Compound & Symmetry & System & Functional & Remark & Result & experiment \\
\hline
dibismuth tritelluride & - & free-standing 2D crystal, under an in-plane biaxial strain of -1% & PET-OMat-S+D3(BJ) (machine-learned potential) & - & lowest Γ-point phonon frequency excluding acoustic modes (imaginary reported as negative) 34.82 1/cm & - \\
Ge2Sn9C & P3m1 & - & rev-vdW-DF2 & - & E_f 0.43 eV per atom & - \\
Sr₂OI₂ & No. 65 & - & GGA-PBEsol & without LO-TO splitting & maximum zone-center phonon frequency (no LO-TO splitting) 351 1/cm & - \\
BaPt₅ & No. 191 & -0.75% isotropic strain within the (0001) plane & r²SCAN & - & lattice strain perpendicular to the (0001) planes 0.612 % & - \\
Ag₃CuCo₂Sn₂ & No. 38 & +3% [100] uniaxial strain, lateral dimensions fixed & GGA-PBEsol & - & mean NN distance 2.649 Å; shortest Co nearest-neighbour distance 2.377 Å; longest Co–X distance (X = first-shell neighbor) 2.932 Å & - \\
LaYLu₂O₆ & No. 164 & - & HSE06@PBE & - & calculated energy band gap 5.09 eV & - \\
Ta₄WTiC₆ & No. 12 & -2.4% isotropic strain within the (100) plane & r²SCAN & - & longest W–X distance (X = first-shell neighbor) 2.224 Å; lattice strain perpendicular to the (100) planes 1.771 % & - \\
BaCdBiF & No. 129 & - & GGA-PBE & - & lattice constant a 4.709 Å; unit cell dimension c 9.976 Å; crystallographic density D_x 7.171 g/cm³; mean NN distance 2.878 Å; shortest Cd nearest-neighbour distance 3.036 Å; longest Cd–X distance (X = first-shell neighbor) 3.330 Å & - \\
wurtzite GaSb & P63mc & - & PBEsol+D3(BJ) & without LO-TO splitting & maximum zone-center phonon frequency (no LO-TO splitting) 236 1/cm & GaSb (F-43m): highest zone-centre phonon 226 cm⁻¹ (by Raman scattering, on a bulk sample) \\
MgZn₇S₆Se₂ & No. 156 & - & r²SCAN+rVV10 & - & calculated energy band gap 2.12 eV & - \\
Hg3SeTe2 & P-3m1 & - & optB88-vdW & doubtful & density of states within about 0.2 eV of the Fermi energy 0.510 states/eV per atom & - \\
Ru₂PtNiSi₈ & No. 160 & - & GGA-PBE & - & crystallographic density D_x 6.262 g/cm³; mean NN distance 2.408 Å; lattice constant a 3.903 Å; unit cell dimension c 41.05 Å; mean distance between the platinum site and the 8 closest atoms 2.506 Å & - \\
Hf₂Ta₃C₅ & No. 12 & lattice parameters set to Ti₂Ta₃C₅ values & GGA-PBE & - & density of states within about 0.2 eV of the Fermi energy 0.253 states/eV per atom & - \\
Mg₄Te₃Se & No. 215 & - & PET-OMat-S+D3(BJ) (machine-learned potential) & - & lowest Γ-point phonon frequency excluding acoustic modes (imaginary reported as negative) 45.58 1/cm & - \\
TiCoCuSb & No. 141 & - & GGA-PBE & - & lattice constant a 4.011 Å; unit cell dimension c 31.48 Å & - \\
Co₃Pt₂Cu₃ & No. 99 & -1% isotropic strain within the (001) plane & GGA-PBEsol & - & average volume per atom 12.0 A^3/atom & - \\